Simulation summary

formula  space group  case  method  remark  result  expt.
CuCo₂Ni  R-3m, rhombohedral  -  PET-OMat-S (machine-learned potential)  -  lowest ω_opt(Γ) (< 0 if imaginary) 94.54 1/cm  -
Al2SeS  Pmn21  +1% uniaxial strain along [001], other dimensions held  GW (G₀W₀@PBE)  -  calculated direct gap Eg,dir 2.686 eV  -
PtOS  Cmmm, orthorhombic  -  GGA-PBE  -  heat of formation -0.17 eV atom⁻¹  -
AgO₄I  I-42m, tetragonal  +1% equibiaxial strain in (001)  DFT-LDA  -  calculated direct gap Eg,dir 0.724 eV  -
BaSnSO₆  F-43m, cubic  -  GGA-PBE  -  lowest ω_opt(Γ) (< 0 if imaginary) -140.7 1/cm  -
alpha-HGaO₂  Pnma, orthorhombic  under uniaxial strain of -0.75% in the [010] direction  GGA-PBEsol  doubtful  hole effective mass mh* harmonically averaged over directions 1.573 m0  -
C15 CaAl2  Fd-3m  -  r²SCAN  -  average volume per atom 21.3 A^3/atom  volume = 21.49 Å³/atom (diffraction)
Rh3Ge  Pm-3m  -  DFT-LDA  -  heat of formation -0.22 eV atom⁻¹  -